## orthorhombic In4 S1 Se1 Te2 (Fmm2), under biaxial strain of +1% in the (010) plane
DFT-PBEsol results
lattice parameter a: 6.950 angstrom
b: 11.31 angstrom
unit-cell edge length c: 11.61 angstrom
volumetric mass density: 6.012 g cm⁻³
average distance from each atom to its closest neighbor: 2.826 angstrom
minimum first-shell coordination distance d_min of Se: 2.641 angstrom

## Ga4AlP5 (Imm2), -1.2% biaxial strain in the (001) plane
DFT-PBE results
computed minimum vertical band gap: 1.776 eV

## orthorhombic Co1 Fe2 (Fmmm), under biaxial strain of -1% in the (001) plane
DFT-PBE results
first-shell Fe bond distance (max.): 2.482 angstrom
εzz (z normal to the (001) plane): 0.675 %

## trigonal Ge15 Si1 (P3m1), under biaxial strain of -1.2% in the (0001) plane
Tersoff (force field) results
average volume per atom: 22.0 A^3/atom

## monoclinic As1 Nb1 O10 Ta2 (Pm)
DFT-PBE results
computed VBM–CBM gap: 0.17 eV

## monoclinic Bi2 O8 W1 Zr1 (C2)
DFT-PBEsol results
remark: doubtful
effective mass of electrons: 0.85 m_0

## orthorhombic Li2 O3 Si1 (Cmc21)
DFT-PBE results
computed VBM–CBM gap: 5.24 eV

## Li2CuW2O8 (P-1), -1.5% uniaxial strain along [100]
DFT-PBE results
net magnetic moment μ: 0.08 μB/atom

## Co2FeZn (P4/mmm)
DFT-PBE results
average volume per atom: 11.7 A^3/atom

## tetragonal Fe1 Li1 Pt2 (P4/mmm)
MACE-MPA-0 (machine-learned potential) results
remark: not the ground state; without LO-TO splitting
highest Γ-point phonon frequency: 407 cm-1

## monoclinic Hf1 Ir1 Si4 Ti2 (Pm), under biaxial strain of -1.2% in the (001) plane
MACE-MPA-0 (machine-learned potential) results
E(ε) − E(0): 2.433 meV atom⁻¹
direction-averaged in-plane stress σip (positive for tension): -2.159 GPa

## tetragonal Ag1 Cu2 Ga1 (P4/mmm), under biaxial strain of +1% in the (001) plane
DFT-PBEsol results
D(E) averaged from about 0.2 eV below to about 0.2 eV above EF: 0.270 states/eV per atom
mean Fermi speed: 10.59 10⁵ m/s
direction-averaged in-plane stress σip (positive for tension): 0.460 GPa

## Ga4C (P-43m), at 2 GPa
PET-OMAD-S (machine-learned potential) results
average volume per atom: 15.1 A^3/atom

## monoclinic Co3 Ge1 Ni5 Si3 (Pm), [001], [100] shear strain component = +2.25%
DFT-PBEsol results
D(E) averaged from about 0.4 eV below to about 0.4 eV above EF: 0.629 states/eV per atom
E(ε) − E(0): 1.082 meV atom⁻¹
σ_shear: 1.465 GPa

## hexagonal Se1 Te1 W1 (P-6m2)
DFT (LDA) results
average volume per atom: 21.7 A^3/atom

## cubic Cs2 I6 Pt1 (Fm-3m), under biaxial strain of -1.2% in the (001) plane
HSE06@PBE results
computed minimum vertical band gap: 1.207 eV
expt.: unstrained Cs2 I6 Pt1 (Fm-3m): optical gap 1.3 eV (powder, UV-vis-NIR with integrating sphere)